Computed values

HSE gives GaGeO5Y (space group Pbam) a calculated min. direct gap of 5.37 eV.
r²SCAN predicts that B2CaO6Sn (space group R-3) has a calculated min. direct gap of 5.09 eV.
HSE gives CuFeS2 (space group I-42d) a calculated min. direct gap of 1.70 eV. Experiment gives CuFeS2 (I-42d) a smallest direct gap of 0.76 eV (film, spectroscopic ellipsometry).
HSE predicts that Cl6Pb2Pd (space group C2/m) has a calculated min. direct gap of 2.97 eV.
HSE06+D3 gives AlCuSe4Si (space group I-4) a calculated min. direct gap of 3.18 eV and a density of 4.66 g/cm3. Experimentally, AlCuSe4Si (tetragonal) has a density of 4.23 g/cm³.
HSE predicts that F2O3Pt2 (space group C2/c) has a calculated min. direct gap of 1.31 eV.
HSE gives CuI3Pb (space group P63mc) a calculated min. direct gap of 2.11 eV.
HSE predicts that AsClF4 (space group Imm2) has a calculated min. direct gap of 5.71 eV.
HSE06+D3 gives thallium(III) oxychloride (space group Pmmn) a calculated min. direct gap of 2.35 eV, a density of 6.99 g/cm3 and an energy above the convex hull of competing phases of 50 meV per atom.
HSE gives N6Th3W (space group P1) a calculated min. direct gap of 2.49 eV.
r²SCAN gives NbBrCl (space group F-43m) a calculated min. direct gap of 1.75 eV.
HSE predicts that copper aluminum telluride (space group I-42d) has a calculated min. direct gap of 2.27 eV. Experiment gives CuAlTe2 (I-42d) a band gap of 2.06 eV.
HSE gives O6PbTiZn2 (space group R3) a calculated min. direct gap of 2.77 eV.
HSE gives rock-salt caesium hydride a calculated min. direct gap of 3.26 eV. Experimentally, CsH (Fm-3m) has a band gap of 4.4 eV (at zero pressure).
HSE predicts that Ag2Ba2CeS5 (space group C2/m) has a calculated min. direct gap of 1.68 eV.
HSE gives Na2ZrTeO6 (space group P21/c) a calculated min. direct gap of 4.61 eV.
HSE predicts that HgK2O2 (space group I4/mmm) has a calculated min. direct gap of 3.69 eV.
HSE predicts that PtO2 (space group P63mc) has a calculated min. direct gap of 3.65 eV.
HSE predicts that O6PbSnTi2 (space group R-3) has a calculated min. direct gap of 2.49 eV.
HSE gives F8PbTh (space group P-1) a calculated min. direct gap of 4.94 eV.
HSE gives CsNaO3Ti (space group Cmcm) a calculated min. direct gap of 5.22 eV.
HSE gives lutetium oxysulphate (space group I-42m) a calculated min. direct gap of 7.13 eV.
r²SCAN predicts that samarium scandium oxide (space group R-3c) (remark: 4f levels left out) has a calculated min. direct gap of 4.44 eV. Experiment gives SmScO3 (Pnma) an optical gap of 5.55 eV (from extrapolating the direct absorption edge, at an unstated temperature, by spectroscopic ellipsometry, on a film).
HSE gives Cl13CsLi4Pb2 (space group P-1) a calculated min. direct gap of 2.45 eV.
HSE predicts that indium thiobromide (space group P21/m) has a calculated min. direct gap of 2.72 eV.
HSE gives ClMoNbO5 (space group Pm) a calculated min. direct gap of 3.46 eV.
r²SCAN predicts that anhydrous lithium hydroxide (space group R3m) has a calculated min. direct gap of 5.59 eV.
HSE gives 4H-zinc(II) sulfide a calculated min. direct gap of 3.47 eV. Experimentally, it has a band gap of 3.85 eV (4H).
HSE predicts that CoGeTa (space group F-43m) has a calculated min. direct gap of 2.29 eV.
HSE gives Cu2O4SiZn (space group C2/c) a calculated min. direct gap of 2.96 eV.
HSE predicts that barium carbodiimide (space group I4/mcm) has a calculated min. direct gap of 4.03 eV.
HSE gives YBiO2Cl2 (space group P4/nmm) a calculated min. direct gap of 4.62 eV.